Computed values

At the EAM (force field) level, fluorite-type Al<sub>2</sub>Cu shows a volume of 17.0 Å³/atom. Experiment gives Al2Cu (I4/mcm) a volume of 14.96 Å³/atom (diffraction).
At the PET-OMat-S (machine-learned potential) level, PdPtGeSi in Pm shows a volume of 16.0 Å³/atom.
At the PET-OMAD-S (machine-learned potential) level, O<sub>4</sub>TeZn in #216 shows a volume of 27.1 Å³/atom.
At the SevenNet-l3i5 (machine-learned potential) level, Cd<sub>2</sub>SSe in #156 ((0001) biaxial strain, ε = +2.25%) shows a volume of 28.8 Å³/atom.
According to r²SCAN, P<sub>2</sub>SSeTh<sub>2</sub> in #11 (external pressure of 1 GPa) has a volume of 22.4 Å³/atom.
According to SCAN, Ga2AsBi in P-4m2 (at 0.5 GPa) has a volume of 22.3 Å³/atom.
According to DFT-LDA, Al<sub>4</sub>AsSb<sub>3</sub> in #215 has a volume of 26.8 Å³/atom.
At the PET-OMat-S+D3(BJ) (machine-learned potential) level, Cd<sub>2</sub>Sb<sub>2</sub>Te<sub>5</sub> in #164 (uniaxial strain ∥ [11-20]: +0.75%) shows a volume of 29.5 Å³/atom.